BaLa2O5Zn (space group I4/mcm, #140) / GW (G0W0 from r²SCAN) / calculated E_g^dir 5.32 eV / bandgap calculated with spin–orbit coupling (SOC) 5.09 eV / calculated E_g^dir (with SOC) 5.32 eV; vs experiment: optical gap = 4.7 eV (roughly, from a Tauc plot for an indirect gap, at an unstated temperature, by diffuse reflectance, on a powder)